DFT results

Crystal; Symmetry; Case; Theory; Remark; Result; experiment
ScZrVMn intermetallic; Pmmm; -; DFT-PBEsol; not the ground state; mean atomic volume 16.9 Å³/atom; -
CdV2P4O14; P-1; -; PBEsol+U; -; mean atomic volume 11.8 Å³/atom; volume 11.79 Å³/atom (diffraction)
ordered Ta0.5Nb0.5N; P-6m2; +3% biaxial strain in the (0001) plane; rev-vdW-DF2; -; "electronic DOS in a window of about ±0.2 eV centered on the Fermi energy 0.224 states/eV per atom; mean Fermi speed 4.878 10⁵ m/s"; -
cubic perovskite CsCdF3; -; -; DFT-PBEsol; -; mean atomic volume 17.7 Å³/atom; -
ordered W0.5Mo0.5Te2; P-6m2; at 3 GPa; rev-vdW-DF2; -; relative volume variation -6.039 %; -
Nb3Co3GeSi2; P-6; -; MACE-MPA-0 (machine-learned potential); -; "arithmetic mean of the Voigt and Reuss shear moduli 93.90 GPa; Hill-averaged Young's modulus 244.7 GPa; elastic stiffness c11 292.4 GPa; elastic stiffness c12 139.4 GPa; elastic stiffness c13 176.4 GPa; elastic stiffness c33 298.0 GPa"; -
ordered In0.5Ga0.5P0.25Sb0.25As0.5; C2; at 2 GPa; DFT-PBE; -; "unit cell dimension a 13.16 Å; b 5.968 Å; c 5.970 Å; mass density 5.311 g/cm³; mean NN distance 2.481 Å; shortest Sb nearest-neighbour distance 2.633 Å"; -
PdAg3; P-6m2; -; DFT (LDA); -; calculated energy gap 0.00 eV; -
ZnCd2F2Br4; Pmmm; -; DFT (r2SCAN); -; "mass density 4.152 g/cm³; mean NN distance 2.342 Å; unit cell dimension a 7.860 Å; b 7.907 Å; c 8.339 Å"; -
ordered In0.5Al0.5P; P-4m2; -; HSE06@PBE; -; calculated direct gap Eg,dir 2.336 eV; In0.5Al0.5P (alloy, F-43m): smallest direct gap 2.69 eV (film, 5 K)
21R-SiC; -; +0.75% uniaxial strain along [0001]; non-SCC DFTB (tight binding); -; mean atomic volume 10.6 Å³/atom; unstrained SiC (P3m1): volume 10.35 Å³/atom (diffraction)
CoNiCu; I4mm; -1% uniaxial strain along [110]; PET-OMat-S (machine-learned potential); -; "E_strain 0.402 meV atom⁻¹; uniaxial stress (tension positive) -1.156 GPa"; -